First-principles data

Calculations on Zn3Cd2MgTe6 in P3m1, trigonal with PBEsol (remark: without LO-TO splitting) yield an ω_max(Γ) of 277 1/cm. With r2SCAN, we obtain for ScAgSe2 in R3m (+1.5% uniaxial strain along [0001]) (remark: without LO-TO splitting) an ω_max(Γ) of 281 1/cm. Calculations on ScY3O in Pm-3m, cubic with HISS yield a density of electronic states g(E) within roughly 0.2 eV on either side of the Fermi level of 1.071 states/eV per atom. Calculations on PtRhTi2 in P4/mmm, tetragonal with GAM yield a density of electronic states g(E) within roughly 0.4 eV on either side of the Fermi level of 1.159 states/eV per atom. Calculations on CaMgAsO4F in C2/c with RS-DDH yield a theoretical E_gap of 8.03 eV. With r2SCAN, we obtain for PdSb2 in Pnnm (-1.2% uniaxial strain along [010]) a distance from Sb to its farthest first-shell neighbor of 2.866 Å and a mean transverse strain ε_trans of 0.352 %. Calculations on Pd3La4O8 in I4/mmm, tetragonal (biaxial ε_∥ = +1.6%, (001) plane) with HSE06 yield a theoretical E_gap of 0.00 eV. Calculations on CuZr4Mg in P4/mmm, tetragonal with BEEF-vdW yield a density of electronic states g(E) within roughly 0.2 eV on either side of the Fermi level of 0.825 states/eV per atom. With vdW-DF-cx, we obtain for Ir3Cr in R-3m, rhombohedral a density of electronic states g(E) within roughly 0.4 eV on either side of the Fermi level of 0.767 states/eV per atom, a spin polarization ratio near the Fermi energy of 37.53 % and a maximum atom-resolved spin moment of 1.723 μB. With PBEsol, we obtain for PbThK2SeS3 in Pm, monoclinic a bulk modulus K of 38 GPa. Calculations on Ag4CaAs2 in R-3m with r2SCAN yield an E_form of -0.35 eV atom⁻¹. With HSE06, we obtain for CdSnS2 in C2/m (-2.4% biaxial strain in the (001) plane) a theoretical E_g (direct) of 1.222 eV. With r2SCAN-L, we obtain for L10 PtV (ε = +2% along [001], all other strain components zero) a theoretical E_gap of 0.00 eV. Calculations on SnPdSeS2 in C2/m, monoclinic with rVV10 yield a volume per atom of 25.1 Å³/atom. Calculations on SnMgF6 in Fm-3m, cubic with PET-MAD-S 1.6 (machine-learned potential) yield a bulk modulus K of 81 GPa. With r2SCAN, we obtain for Ga2Al2InPAs4 in Cm, monoclinic an E_form of -0.52 eV atom⁻¹. Calculations on Sn2SrS3 in C2/m, monoclinic with PBEsol yield a highest Γ-point phonon frequency of the simulation cell of 245.9 1/cm. With PBEsol+D3(BJ), we obtain for ZnRb2Cl4 in I4/mmm, tetragonal (remark: without LO-TO splitting) an ω_max(Γ) of 249 1/cm. With PBEsol, we obtain for Ca9Te2Se in C2/m, monoclinic a density of electronic states g(E) within roughly 0.4 eV on either side of the Fermi level of 0.807 states/eV per atom, a Hill-averaged shear modulus G_H of 10.20 GPa, a VRH-averaged elastic modulus E of 26.66 GPa, a Poisson's ratio (Hill) of 0.307, a speed of sound (longitudinal, polycrystalline) of 3.752 km s⁻¹ and a polycrystalline shear wave velocity of 1.981 km s⁻¹. Calculations on D03 Fe3Ge (biaxial ε_∥ = +2%, (110) plane) with PBEsol yield a volume per atom of 11.4 Å³/atom. Experiment gives unstrained Fe3Ge (P63/mmc) a volume of 12.21 Å³/atom (diffraction). Calculations on B7NP6 in R3, rhombohedral (constrained to the B7NAs6 lattice) with r2SCAN yield a theoretical E_g (direct) of 2.868 eV. Calculations on Ge3TiO8 in P2/m, monoclinic with r2SCAN yield a theoretical density of 5.657 g/cc, an average nearest-neighbor distance of 1.896 Å, a lattice parameter a of 4.468 Å, a lattice constant b of 2.891 Å, a length of lattice vector c of 8.948 Å and a conventional unit-cell parameter β of 90.13 degrees. Calculations on HfCa6S8 in Fm-3m, cubic with PBEsol yield a lowest Γ-point phonon frequency excluding acoustic modes (imaginary reported as negative) of 92.04 1/cm, a relative permittivity ε_r (electronic contribution, averaged over directions) of 5.294, a mean κ_lat (T = 300 K) of 5.783 W/m·K, a Tr(κ_L)/3 at 300 K with zero isotopic mass variance of 5.886 W/m·K, a polarization-averaged long-wavelength refractive index of 2.301 and a birefringence Δn (n_e − n_o) of 0.000. Calculations on InLaLi2O4 in I-42m, tetragonal with PBEsol+D3(BJ) yield an effective mass of electrons of 0.51 mₑ.